{"formula": "MgCd₂O₃", "sg": "Cmc2₁, no. 36", "xc": "GGA-PBEsol", "volume per atom [Å3/atom]": 14.6}
{"formula": "IrPd2NiGe4", "sg": "Pm", "xc": "MACE-MPA-0 (machine-learned potential)", "volume per atom [Å3/atom]": 15.7}
{"formula": "ordered InSb₀.₂₅As₀.₇₅", "sg": "P-43m, no. 215", "xc": "r²SCAN", "calculated energy band gap [eV]": 0.00}
{"formula": "ZB gallium arsenide", "case": "at 4 GPa", "xc": "PBEsol0", "calculated energy band gap [eV]": 1.73, "observed": "GaAs (F-43m) at ambient pressure: band gap = 1.43 eV (bulk)"}
{"formula": "TaMo₂S₃Se₃", "sg": "P3m1, no. 156", "xc": "LAK", "calculated energy band gap [eV]": 0.00}
{"formula": "AgInCl₄", "sg": "C2/m, no. 12", "case": "+1.5% biaxial strain parallel to (100), zero out-of-plane strain", "xc": "HSE", "calculated energy band gap [eV]": 2.65}
{"formula": "ordered MgSn₀.₅Si₀.₅O₃", "sg": "R3, no. 146", "case": "using the Mg₂GeSiO₆ cell parameters", "xc": "MACE-MPA-0 (machine-learned potential)", "wavenumber of the lowest-lying optical phonon at the Brillouin zone centre (negative if imaginary) [cm^-1]": 205.7}
{"formula": "RuCo", "sg": "Pm-3m, no. 221", "xc": "GGA-PBE", "remark": "doubtful: it includes the strain energy of another functional's geometry", "E_form [eV atom⁻¹]": 0.38}
{"formula": "In5AlP6", "sg": "Pm", "case": "+2% biaxial strain in the (001) plane", "xc": "PET-MAD-S 1.6+D3(BJ) (machine-learned potential)", "total energy per atom referenced to zero strain [meV per atom]": 8.507, "mean in-plane stress (negative in compression) [GPa]": 2.726}
{"formula": "NbSeTe", "sg": "P3m1, no. 156", "xc": "PBE+D3(BJ)", "volume per atom [Å3/atom]": 22.7}
{"formula": "skutterudite LaOs₄As₁₂", "xc": "GGA-PBE", "a-axis length [angstrom]": 8.635, "volumetric mass density [g/cm³]": 9.278, "average nearest-neighbour interatomic distance [angstrom]": 2.522, "observed": "a = 8.544 Å (filled skutterudite)"}
{"formula": "Ba₂YTaF₁₂", "sg": "C222, no. 21", "case": "+2% axial strain along [010] at fixed cross-section", "xc": "DFT-LDA", "calculated energy band gap [eV]": 4.42}
{"formula": "epsilon-dititanium nitride", "case": "+0.5% (001) biaxial strain", "xc": "GGA-PBE", "density of states within about 0.2 eV of the Fermi energy [states/eV per atom]": 0.497, "total energy per atom referenced to zero strain [meV per atom]": 0.789, "mean in-plane stress (negative in compression) [GPa]": 2.160}
{"formula": "SnSi₅C₆", "sg": "P3m1, no. 156", "case": "-3.6% (10-10) biaxial strain", "xc": "MACE-MPA-0 (machine-learned potential)", "total energy per atom referenced to zero strain [meV per atom]": 44.02, "mean in-plane stress (negative in compression) [GPa]": -18.12}
{"formula": "TiMoCo₆", "sg": "P-6m2, no. 187", "xc": "WC+SOC", "density of states within about 0.2 eV of the Fermi energy [states/eV per atom]": 0.916}
{"formula": "MnFe₂", "sg": "C2/m, no. 12", "xc": "GGA-PBEsol", "shortest bond length from Mn to its first coordination sphere [angstrom]": 2.454, "maximum distance from Mn to its first-shell neighbors [angstrom]": 2.467}
{"formula": "ordered Mg₀.₅Zn₀.₅O", "sg": "F-43m, no. 216", "xc": "GGA-PBE", "remark": "doubtful: it includes the strain energy of another functional's geometry", "ΔE relative to the P-4m2 configuration [meV per atom]": 2.620}
{"formula": "CdFe₂O₄ (cadmium ferrite)", "sg": "I4₁/amd, no. 141", "xc": "HSE", "magnetization M [μB per atom]": 0.00}
{"formula": "ordered In₀.₅Al₀.₅Sb", "sg": "P-4m2, no. 115", "xc": "PET-OMat-S (machine-learned potential)", "volume per atom [Å3/atom]": 33.2}
{"formula": "GaSe (gallium selenide)", "case": "2D slab, -3% in-plane uniaxial strain perpendicular to the shortest lattice vector", "xc": "r2SCAN+D3(BJ)-ATM", "total energy per atom referenced to zero strain [meV per atom]": 6.968, "in-plane uniaxial stress (+ tensile, − compressive) [N/m]": -2.463}
{"formula": "ScGaAlN3", "sg": "I4mm", "xc": "revPBE", "directionally averaged hole effective mass (harmonic mean) [m_0]": 0.333}
{"formula": "Fe₅Co₄Pt", "sg": "P4/mmm, no. 123", "xc": "GGA-PBEsol", "magnetization M [μB per atom]": 2.12}
{"formula": "Te (tellurium)", "sg": "Pm-3m, no. 221", "xc": "revPBE+D3(BJ)", "density of states within about 0.2 eV of the Fermi energy [states/eV per atom]": 0.520, "average v_F [10⁵ m/s]": 16.47}
{"formula": "TiMoS₃Se", "sg": "P3m1, no. 156", "xc": "PBE+D3(BJ)", "volumetric mass density [g/cm³]": 4.829, "average nearest-neighbour interatomic distance [angstrom]": 2.431, "a-axis length [angstrom]": 3.255, "length of lattice vector c [angstrom]": 11.95, "average nearest-neighbor distance at the 6-coordinate Ti site [angstrom]": 2.413}
{"formula": "HfMo₃N₄", "sg": "Cmmm, no. 65", "xc": "SevenNet-0 (machine-learned potential)", "remark": "doubtful: it relaxed to a cell whose proportions differ from the given one's by over 8%", "E_form [eV atom⁻¹]": -0.63}
{"formula": "PdAu", "sg": "R-3m, no. 166", "case": "+0.8% (0001) biaxial strain", "xc": "GGA-PBEsol", "lattice strain perpendicular to the (0001) planes [%]": -0.796}
{"formula": "SrZn₂As₂", "sg": "P4/nmm, no. 129", "xc": "GGA-PBEsol", "E_form [eV atom⁻¹]": -0.49}
{"formula": "hcp yttrium", "case": "+0.75% strain applied along the [11-20] axis", "xc": "GGA-PBEsol", "calculated energy band gap [eV]": 0.00, "observed": "unstrained Y (α, P63/mmc): band gap = 0 eV (a metal, no gap)"}
{"formula": "cubic BaTiO3", "sg": "Pm-3m", "xc": "GGA-PBEsol", "remark": "without LO-TO splitting", "top zone-centre optical mode [cm^-1]": 464, "observed": "BaTiO3 (P4mm): highest zone-centre phonon = 515 cm⁻¹ (single crystal, Raman)"}
{"formula": "InNbSe₂Te₂", "sg": "P-6m2, no. 187", "xc": "rev-vdW-DF2", "volume per atom [Å3/atom]": 25.5}
{"formula": "ordered Ge₀.₈Si₀.₂", "sg": "Imma, no. 74", "xc": "GGA-PBEsol", "remark": "doubtful: the gap is so narrow that the bands may be inverted", "directionally averaged hole effective mass (harmonic mean) [m_0]": 0.075}
{"formula": "AsTaCl₈", "sg": "P2, no. 3", "case": "using the SbTaCl₈ cell parameters", "xc": "HSE06@PBE", "calculated energy band gap [eV]": 3.55}